Computed values

Ta2Ru6AlZn3 [I4mm] by r2SCAN → V/N 14.2 Å^3/atom
mercury telluride [P42/mnm] by PBEsol → V/N 36.6 Å^3/atom; vs lab value: HgTe (F-43m): volume 33.85 Å³/atom (diffraction)
gallium phosphide [I4/m], at 1 GPa by PBEsol → V/N 17.5 Å^3/atom; vs lab value: GaP (F-43m) at ambient pressure: volume 20.24 Å³/atom (diffraction)
Sc2SbAsO6 [R3m] by r2SCAN → V/N 14.7 Å^3/atom
ScZnNiIn [F-43m] by MACE-MPA-0 (machine-learned potential) → V/N 16.7 Å^3/atom
Sr2AuP [R3m] by optB88-vdW → V/N 31.6 Å^3/atom
Mg3Zr2Ge [Pmm2] by HSE12s → V/N 20.4 Å^3/atom
Sn2Si [C2/m] by r2SCAN+SOC → V/N 29.4 Å^3/atom
In2Pt3W [P4/mmm] by HSEsol → V/N 16.3 Å^3/atom
Be3Fe [P4/mmm], uniaxial strain ε = +0.8% along [110] by PBEsol (remark: not the ground state) → V/N 8.3 Å^3/atom
Rb3CsTeSe [I212121] by SevenNet-0 (machine-learned potential) → V/N 50.6 Å^3/atom
In2Ir2B [Immm], at 4.5 GPa by r2SCAN+SOC → V/N 15.5 Å^3/atom
NiGeN2 [P63/mmc] by PET-OMat-S (machine-learned potential) → V/N 10.5 Å^3/atom
CuAu-ordered AlGaN2 [P-4m2] by r2SCAN → V/N 10.9 Å^3/atom
NbAgCo2Ni2 [Imm2] by HSE06 (remark: doubtful) → V/N 13.2 Å^3/atom
SnGe3S2Se2 [R3m], (0001)-plane biaxial strain: -1.5% by SG4 → V/N 20.9 Å^3/atom
hafnium monosilicide [Cmcm] by rMS-RPBEl → V/N 16.9 Å^3/atom; vs lab value: HfSi (Pnma): volume 16.97 Å³/atom (diffraction)
MoGeO2 [R-3m] by HSE12s → V/N 11.4 Å^3/atom
copper zinc silicon sulfide [Pc], (100)-plane biaxial strain: +2.4% by r2SCAN+D3(BJ) → V/N 18.1 Å^3/atom; vs lab value: unstrained Cu2ZnSiS4 (Pmn21): volume 18.26 Å³/atom (296 K, diffraction)
La2Al2Se3S [Cm] by r2SCAN → V/N 24.5 Å^3/atom
RbGdO2 [R-3m] by HSE12s → V/N 20.2 Å^3/atom; vs lab value: volume 17.79 Å³/atom (diffraction)
Zn2CdBe2S5 [R3m], (11-20)-plane biaxial strain: +2% by HSE06 → V/N 19.1 Å^3/atom
AlGeO3 [P-31m], at 2.5 GPa by LAK → V/N 11.7 Å^3/atom
Pd2P [Fm-3m] by PET-OMAD-S (machine-learned potential) → V/N 15.0 Å^3/atom